Simulation summary

At the PBE level, ScYAlN3 in P3m1 (remark: without LO-TO splitting) shows a highest Γ-point phonon frequency of 647 1/cm.

When unstrained SnO (P4/nmm) is measured, the volume is 17.48 Å³/atom (diffraction). At the PBE+D3(BJ) level, alpha-SnO ((001) plane strained biaxially by -3%) shows a V/N of 17 A^3/atom.

At the PBEsol level, GaAl5P6 in #25 shows an ε_s of 11.

According to vdW-DF-cx, InScO3 in #156 ((11-20) plane strained biaxially by +2.4%) has a calculated lowest direct bandgap of 1.992 eV.

According to PBE, CsTiBr3 in #194 ([1-100] axis strained uniaxially by +1%) has a strain averaged over the two transverse directions of -0.232 %.

At the PBEsol level, ordered Mg0.5Zn0.5O in #8 ((010) biaxial strain, ε_∥ = +1%, ε_⊥ = 0) shows a total energy per atom referenced to zero strain of 1.839 meV per atom and an average in-plane stress (σ_xx + σ_yy)/2 (tensile > 0) of 2.754 GPa.

According to MACE-MPA-0 (machine-learned potential), Hf2PbSiO8 in I-4m2 (remark: without LO-TO splitting) has a highest Γ-point phonon frequency of 897 1/cm.

In the lab, unstrained Cu2CoSnS4 (I-42m) shows a volume of 19.63 Å³/atom (diffraction). According to PBEsol, Cu2CoSnS4 in #42 ([010] axis strained uniaxially by +1%) has a V/N of 19 A^3/atom.